Simulation summary

With r²SCAN, we obtain for a Sr_Ca center (13-fold site) in Ca4In2O (I41/amd, tetragonal) (1 in every 16 substituted) a DOS near EF (about ±0.4 eV) of 0.296 states/eV per atom. Calculations on the (11-20) surface of BaPdInGa (R3m) (6.7 Å film) with PBEsol yield a surface formation energy of 0.73 J m-2. Calculations on the (010) surface of LiLa2O3H (Immm, orthorhombic) (film thickness 5.6 Å) with BLYP+D3 yield a VBM depth below vacuum of 3.22 eV. With vdW-DF, we obtain for titanium disilicide (P3212, trigonal) a DOS near EF (about ±0.4 eV) of 0.424 states/eV per atom. With PBEsol, we obtain for Pd8CuGe2 (Immm, orthorhombic) a lowest zone-center optical phonon frequency (negative if imaginary) of 84.24 1/cm. Calculations on the (010) surface of dihafnium nitride (Pnnm, orthorhombic) (film thickness 5.4 Å) with r²SCAN yield an average nearest-neighbor distance ⟨dNN⟩ of 2.165 Å, a slab thickness between the outermost nuclei of 4.168 Å and a minimum atomic pair distance r_min of 2.091 Å. Calculations on a V_Cd^{0} center (site 3 of 3) in MgCd5Te6 (R3, rhombohedral) (cell size N_atoms = 24) with LDA (remark: doubtful: the moment doesn't fit the electron count, so bands are partly filled on this k-mesh) yield a total spin magnetic moment of the cell of 1.407 μ_B and a highest spin magnetic moment among all atomic sites of 0.293 μ_B. Calculations on Ru2CoAl3 (Fmmm, orthorhombic) with optB86b-vdW (remark: doubtful) yield a DOS near EF (about ±0.4 eV) of 0.678 states/eV per atom. With PBEsol, we obtain for Ge substituting for Ta in GdTaO4 (P2/c) (1 in 4) a substitution energy of 6.47 eV. With HSEsol, we obtain for the (100) surface of Mg2CuInS4 (I-42m) (11.2 Å film) an EA of 3.49 eV. Calculations on a Ga_Cd center in wurtz-stannite Ag2CdSiS4 (1 in every 4 substituted) with LDA (remark: doubtful: it includes the strain energy of another functional's geometry) yield a substitution energy of 0.97 eV. With LDA, we obtain for orthorhombic calcium zirconium oxide a computed energy band gap of 3.96 eV. Calculations on Fe substituting for Mo in Nb2TiMoC4 (I-4m2) (1 in 4) with HSE06 (remark: doubtful: it includes the strain energy of another functional's geometry) yield a substitution energy of 1.40 eV. Calculations on a W_Ta center in Zr3Ta2C5 (C2/m, monoclinic) (1 in every 6 substituted) with rMS-RPBEl (remark: doubtful: it includes the strain energy of another functional's geometry) yield a substitution energy of 1.68 eV. With r2SCAN+SOC, we obtain for a Ba_K^{0} center in KBaHgSb (F-43m, cubic) (32-atom simulation cell, with respect to the elemental phases) (remark: doubtful: it includes the strain energy of another functional's geometry) a defect formation enthalpy ΔHf of -0.61 eV. Calculations on W2RuSe4 (P-1, triclinic) with PET-OMAD-S (machine-learned potential) yield a G_Hill of 30.10 GPa, an aggregate Young's modulus Y (VRH) of 74.37 GPa, a Poisson's ratio (Hill) of 0.235, a longitudinal wave speed cL in a polycrystal of 3.134 km s⁻¹, a S-wave velocity of the polycrystalline material of 1.843 km s⁻¹ and a Debye characteristic temperature from elastic data of 220.4 K. Calculations on a Mn_Ru center in BaNiRuGe2 (I-4m2, tetragonal) (1 in every 5 substituted) with r2SCAN-L (remark: doubtful: it includes the strain energy of another functional's geometry) yield a substitution energy of 0.94 eV. Calculations on a V_Se^{0} center in SnSSe (P63mc, hexagonal) (cell size N_atoms = 24) with RS-DDH yield a computed largest Eg near the Fermi energy of 0.961 eV and a computed energy gap between occupied and unoccupied states of 0.961 eV. Experiment gives SnSSe (alloy, P-3m1) a band gap of 1.59 eV (nanostructure, diffuse reflectance). With PBEsol, we obtain for ordered In0.6Al0.4P (Cm, monoclinic) a longitudinal wave speed cL in a polycrystal of 5.594 km s⁻¹, a S-wave velocity of the polycrystalline material of 3.060 km s⁻¹ and a Debye characteristic temperature from elastic data of 356.1 K. With HSE06, we obtain for a V_Fe^{0} center in alpha-iron(II) sulfate (36-atom simulation cell, with respect to the elemental phases) (remark: doubtful: it includes the strain energy of another functional's geometry) a defect formation enthalpy ΔHf of 4.07 eV. With HISS, we obtain for the (100) surface of Zr2AgAl2 (P4/mbm, tetragonal) (film thickness 16.6 Å) a work function φ of 3.86 eV. With r²SCAN, we obtain for a Se_O center (site 5 of 6) in monoclinic strontium metaniobate (1 in every 24 substituted) a substitution energy of 4.90 eV. With GAM, we obtain for a Si_Ga center (site 1 of 4) in ordered MgGa4.5Al0.5 (P4/mmm, tetragonal) (1 in every 18 substituted) (remark: doubtful: it relaxed to a cell whose proportions differ from the given one's by over 8%) a substitution energy of 0.63 eV. Calculations on the (010) surface of FeIr5 (Cm) (4.1 Å film) with HSE06 yield a computed energy band gap of 0.00 eV.